PBEsol predicts that CdMnSe2 (C2/m) has a theoretical gap between filled and empty levels of 0.178 eV.
r²SCAN+D3(BJ) predicts that the (010) surface of SnSi2CGe2 (Cm) (film 5.5 angstroms in thickness) has a density of states within about 0.2 eV of the Fermi level of 0.303 states/eV per atom.
vdW-DF-C09 gives a sheet of Hf2ZrTiS8 (P2/m) (2 layers) an electron affinity of 5.57 eV.
PBEsol predicts that a neutral missing germanium atom (next to 1 S and 2 Se) in a sheet of ordered GeS0.5Se0.5 (32-atom host supercell) (remark: doubtful) has a work function of 4.90 eV.
PBE+D3(BJ) gives a sheet of 4H-gallium(II) selenide (3 monolayers) a theoretical smallest direct gap of 1.284 eV. As measured, GaSe (P63mc) has a band gap of 2.3 eV (film, 3 layers, 77 K, scanning tunnelling spectroscopy).
r²SCAN gives a neutral missing calcium atom (next to 16 Al) in Ca2CuAl7 (P4mm) (40-atom host supercell) a density of states within about 0.4 eV of the Fermi level of 0.280 states/eV per atom.
PBEsol predicts that the (10-10) surface of trilithium nitride (P6/mmm) (film 15.6 angstroms in thickness) has an ionization potential of 2.80 eV.
HSE06@PBE predicts that indium(III) fluoride (R-3c) has a theoretical widest gap near the Fermi level of 6.357 eV and a theoretical gap between filled and empty levels of 6.357 eV. As measured, it has a band gap of 8.2 eV.
PBE gives the (100) surface of In3Al2As2Sb3 (Imm2) (film 8.9 angstroms in thickness) a mean distance to the nearest neighbour of 2.645 Å, a distance between the film's outermost nuclei of 7.694 Å and a shortest distance between two atoms of 2.459 Å.
PBE predicts that the (10-10) surface of TaSiC2 (P63mc) (5.6 Å film) has a work function of 4.19 eV.
rev-vdW-DF2 gives copper incorporated on the mercury sublattice (next to 2 Se and 2 Te) in Hg4SSe2Te (Amm2) (Cu doping level: 25%) a theoretical gap between filled and empty levels of 0.000 eV.
PBEsol gives the (001) surface of CoNiSi2 (P21) (film 4.4 angstroms in thickness) a work function of 4.81 eV.
PBE+D3(BJ) gives a sheet of BiSbS3 (P21/m) (2 monolayers) a cleavage energy of 0.33 J/m2.
PBE+D3(BJ) gives the (110) surface of rock-salt sodium iodide (film 9.0 angstroms in thickness) an ionization potential of 5.69 eV. As measured, NaI (Fm-3m) has an ionisation energy of 7.3 eV (photoemission threshold).
PBEsol gives LaAu (Cmcm) a density of states within about 0.2 eV of the Fermi level of 0.722 states/eV per atom and a mean Fermi velocity of 4.400 10⁵ m/s.
PBE gives the (101) surface of ThCr2Si2-type BaRu2As2 (film 11.8 angstroms in thickness) a work function of 4.19 eV.
PBEsol0 predicts that Al3Ga2As3Sb2 (R3m) has a theoretical band gap of 1.13 eV.
PBE predicts that the (11-20) surface of δ-WN (P-6m2) (8.6 Å film) has a work function of 4.49 eV. As measured, WN (phase not stated) has a work function of 5 eV (capacitor top electrode material).
HSEsol predicts that nitrogen incorporated on the oxygen sublattice (site 3 of 3) in ordered Cd0.2Mg0.8O (I-4m2) (N doping level: 20%) has a theoretical gap between filled and empty levels of 0.000 eV, a net spin moment of the cell of 1 μB and a largest spin moment on one atom of 0.718 μB.
r²SCAN+D4 predicts that neutral antisite gold on the zinc sublattice in AuLiZn2 (Fm-3m) (32-atom host supercell, chemical potentials taken from the elemental phases) (remark: doubtful: it includes the strain energy of another functional's geometry) has a formation energy of 0.05 eV.
PBE predicts that the (010) surface of CdHg2Zn3Se6 (Cm) (19.0 Å film) has an electron affinity of 4.81 eV.
HSE03 predicts that neutral antisite magnesium on the indium sublattice in MgCdIn4O8 (F-43m) (28-atom host supercell) has a theoretical widest gap near the Fermi level of 2.306 eV, a theoretical gap between filled and empty levels of 0.056 eV, a net spin moment of the cell of 1 μB and a largest spin moment on one atom of 0.254 μB.
PBEsol predicts that a (110) film of gold (ca. 9 Å thick, outermost gold exchanged for silver) (remark: doubtful) has a mean distance to the nearest neighbour of 2.805 Å and a height between the outermost atoms of 7.005 Å.
PBEsol predicts that Bi2Sb4Se2Te7 (P1) has a lattice constant a of 4.242 Å, a lattice constant b of 10.31 Å and a lattice constant c of 11.25 Å.